DFT results

Formula & Symmetry & Case & Method & Remark & Result & measured \\
\hline
SrMg2Ag2Sn2 & R-3m & (10-10) surface, 5.4 Å film & HSE06 & - & calculated E$_{gap}$ 0.00 eV & - \\
AsS$_{2}$Sn$_{6}$Te$_{3}$ & C2/m, No. 12 & - & r2SCAN & - & DOS within ~0.4 eV of E$_{F}$ 0.296 states/eV per atom & - \\
Cd$_{2}$Pb$_{6}$SeTe$_{7}$ & Pm, No. 6 & neutral O interstitial (O$_{\mathrm{i}}$), supercell size: 32 atoms & HSE06 & - & calculated maximum bandgap in the neighbourhood of the Fermi energy 0.932 eV; calculated HOMO-LUMO gap 0.932 eV & - \\
MgLa2Zn & P4/mmm & (110) surface, 5.3 Å film & r2SCAN+SOC & - & WF 2.86 eV & - \\
PtSi$_{4}$Ti$_{3}$ & Pm, No. 6 & neutral Ti monovacancy (V$_{\mathrm{Ti}}$) (site 2 of 3), vs. pure elements, 32 atoms/cell & HSE06 & doubtful: it includes the strain energy of another functional's geometry & E$_{f}$ 1.99 eV & - \\
Br$_{2}$Cl$_{4}$Cs$_{2}$Te & I4/mmm, No. 139 & - & PET-OMat-S (machine-learned potential) & - & softest optical mode frequency at q = 0 (negative if unstable) 17.89 1/cm & - \\
B$_{2}$F$_{8}$Mg & C2/m, No. 12 & - & LDA & - & electron band mass 0.75 m0 & - \\
NbMoCr4 & F-43m & - & PET-OMat-S (machine-learned potential) & - & atomic volume 13.5 Å³ per atom & - \\
Ge3Si & P3 & neutral Si vacancy (site 3 of 3), 72-atom cell, Ge-rich & vdW-DF2 & doubtful: it includes the strain energy of another functional's geometry & E$_{f}$ 1.19 eV & - \\
Ce$_{3}$P$_{4}$Rh$_{4}$Y & C2, No. 5 & - & PET-OMat-S (machine-learned potential) & - & formation energy from the elements -1.28 eV/atom & - \\
Al$_{4}$Ge$_{2}$La$_{2}$Rh & I4/mmm, No. 139 & (100) facet, d$_{slab}$ = 8.5 Å & PBEsol & - & γ$_{surf}$ 1.31 J/m^2 & - \\
Cr$_{4}$Mo$_{3}$V$_{2}$ & P$\bar{3}$m1, No. 164 & (10$\bar{1}$0) facet, d$_{slab}$ = 3.6 Å & PBEsol & - & WF 4.14 eV & - \\
Y6MoO12 & R-3 & - & r2SCAN+D3(BJ) & - & calculated maximum bandgap in the neighbourhood of the Fermi energy 2.620 eV; calculated HOMO-LUMO gap 2.620 eV & - \\
InPbTe & C2/m, No. 12 & - & r2SCAN+D3(BJ) & - & a-axis lattice constant 7.868 Å; lattice parameter b 4.513 Å; c 13.03 Å; ρ 6.592 g/cm3; mean nearest-neighbor separation 2.880 Å; average distance from Pb to its 4 nearest neighbors 2.887 Å & - \\
Hg$_{6}$Mg$_{4}$S$_{3}$Se$_{2}$Te$_{5}$ & C2, No. 5 & - & HSE06 & - & atomic volume 30.1 Å³ per atom & - \\
As$_{4}$AuBa$_{2}$Cu$_{3}$ & C222, No. 21 & Zn substituting for As (Zn$_{\mathrm{As}}$) (site 1 of 3), 1 out of 12 & HSE06 & - & substitutional energy 0.41 eV & - \\
Al$_{5}$CuIrNi$_{3}$ & P4mm, No. 99 & neutral Ni monovacancy (V$_{\mathrm{Ni}}$) (next to 8 Al), vs. pure elements, 40 atoms/cell & HSE06 & doubtful: it includes the strain energy of another functional's geometry & E$_{f}$ 1.25 eV & - \\
NTiV & P3m1, No. 156 & neutral Ti monovacancy (v$_{\mathrm{Ti}}$), supercell size: 27 atoms & LDA & - & DOS within ~0.4 eV of E$_{F}$ 0.692 states/eV per atom & - \\
Ti4Mo3 & Cm & (010) surface, 4.7 Å film & HSE06 & - & WF 3.46 eV & - \\
B$_{4}$Ti$_{3}$ & C2/m, No. 12 & C substituting for B (C$_{\mathrm{B}}$) (3-fold site), 1 out of 20 & PBEsol & - & DOS within ~0.4 eV of E$_{F}$ 0.387 states/eV per atom & - \\
FeNiTi$_{4}$ & P4/mmm, No. 123 & (110) facet, d$_{slab}$ = 8.4 Å & EAM (force field) & - & γ$_{surf}$ 1.59 J/m^2 & - \\
Cl$_{6}$MnSnTl$_{2}$ & R$\bar{3}$, No. 148 & - & OFR2 & not the ground state & largest atomic spin magnetic moment 4.441 μB & - \\
CoH$_{6}$K$_{2}$Mg & P$\bar{3}$, No. 147 & neutral K monovacancy (V$_{\mathrm{K}}$), vs. pure elements, 30 atoms/cell & HSE06 & doubtful: it includes the strain energy of another functional's geometry & E$_{f}$ -0.04 eV & - \\
O$_{4}$Sn$_{3}$ & P2$_{1}$/c, No. 14 & sheet, 2L & LDA & - & calculated direct band gap 2.226 eV & - \\
SnZr$_{3}$ & Pm$\bar{3}$m, No. 221 & (111) facet, d$_{slab}$ = 7.6 Å & r2SCAN & - & DOS within ~0.2 eV of E$_{F}$ 1.314 states/eV per atom & - \\
Ca$_{3}$MgN & Pm$\bar{3}$m, No. 221 & Bi substituting for Mg (Bi$_{\mathrm{Mg}}$), 1 out of 8 & TM & doubtful: it includes the strain energy of another functional's geometry & substitutional energy -2.48 eV & - \\
molybdenite (MoS$_{2}$) & P6$_{3}$/mmc, No. 194 & Co substituting for Mo (Co$_{\mathrm{Mo}}$), 1 out of 8 & r2SCAN+rVV10 & - & substitutional energy 3.97 eV & - \\
δ-NV & - & - & r2SCAN & - & atomic volume 8.6 Å³ per atom & volume 8.79 Å³/atom (diffraction) \\
CIn$_{2}$Ti$_{4}$ & I4$_{1}$/amd, No. 141 & (001) facet, d$_{slab}$ = 12.7 Å & r2SCAN & - & DOS within ~0.2 eV of E$_{F}$ 0.954 states/eV per atom & - \\
Br$_{6}$SeTl$_{2}$ & I4/m, No. 87 & (101) facet, d$_{slab}$ = 11.8 Å & PBEsol & - & electron affinity χ 4.81 eV & - \\
BiIMnSe$_{2}$ & C2/m, No. 12 & Hf substituting for Bi (Hf$_{\mathrm{Bi}}$), 1 out of 6 & HSE06 & not the ground state & calculated maximum bandgap in the neighbourhood of the Fermi energy 1.429 eV; net spin magnetization integrated over the cell 29 μB; largest atomic spin magnetic moment 4.560 μB & - \\
SnGeSe2 & P3m1 & - & MVS & - & calculated maximum bandgap in the neighbourhood of the Fermi energy 0.265 eV; calculated HOMO-LUMO gap 0.265 eV & - \\